Computed values

At the PET-OMat-S (machine-learned potential) level, trigonal ordered Mo₀.₃₇₅W₀.₆₂₅N in P-3m1 (remark: doubtful: the cells may differ in a second way, such as a distortion that only some of them made, so their differences needn't come from the stated change) shows a compression modulus of 355 GPa.

At the PET-OMat-S (machine-learned potential) level, AgNiSn in I4/mmm shows a compression modulus of 104 GPa.

According to DFT (PBEsol), cubic O₄SiTi in F-43m has a compression modulus of 117 GPa.

According to MACE-MPA-0 (machine-learned potential), rhombohedral Co₄Ge₃Zn in R3 has a compression modulus of 165 GPa.

At the PBE+D3 level, Mg2Si in Fm-3m shows a compression modulus of 57 GPa. Experimentally, it has a bulk modulus of 55 GPa (Voigt average from measured stiffnesses).

At the PBE+D3(BJ) level, Cd6S5Se in P-4m2 shows a compression modulus of 58 GPa.

According to PET-OMAD-S (machine-learned potential), rhombohedral AlBi₂Sc in R-3m has a compression modulus of 57 GPa.

At the PET-OMat-S (machine-learned potential) level, hexagonal N₅Ta₄V in P-6m2 shows a compression modulus of 331 GPa.

At the DFT (PBE) level, InAlAsSb in P3m1 shows a compression modulus of 48 GPa.

According to DFT-LDA, B2 CoAl in Pm-3m has a compression modulus of 207 GPa. Experiment gives it a bulk modulus of 162 GPa.

At the DFT (PBE) level, monoclinic AlGaN₆Sc₄ in C2 shows a compression modulus of 203 GPa.

At the SevenNet-0 (machine-learned potential) level, cubic LaS₆Ti₂Y in Fm-3m shows a compression modulus of 107 GPa.

According to SevenNet-l3i5 (machine-learned potential), monoclinic ordered Sr₀.₅Ca₀.₅Zn₂Bi₂ in P2/m has a compression modulus of 32 GPa.

According to SevenNet-0+D3(BJ) (machine-learned potential), monoclinic Al₂InO₆Sc in P2₁/c has a compression modulus of 148 GPa.

At the DFT (PBE) level, cubic ordered Sn₀.₈₇₅Ge₀.₁₂₅ in P-43m shows a compression modulus of 39 GPa.

At the MACE-MPA-0 (machine-learned potential) level, CdZnW2O8 in P2 shows a compression modulus of 117 GPa.